formula & space group & system & functional & elastic constant C44 [GPa] & Poisson's ratio (Hill average) & longitudinal speed of sound in a polycrystal [km/s] & transverse speed of sound in a polycrystal [km/s] & elastic Debye temperature [K] & measured \\
\hline
anatase TiO$_2$ & I4$_1$/amd & at p = 2.5 GPa & PET-OMAD-S (machine-learned potential) & 39.29 & 0.372 & 8.308 & 3.753 & 564.1 & TiO2 (P42/mnm) at ambient pressure: longitudinal speed of sound 9.26 km/s (Voigt-Reuss-Hill average of measured elastic constants); TiO2 (phase not stated) at ambient pressure: Poisson's ratio 0.28 (polycrystal, 298 K); TiO2 (rutile, P42/mnm) at ambient pressure: transverse speed of sound 5.14 km/s (polycrystal, Hill average from single-crystal data), Debye temperature 780 K (low-temperature limit) \\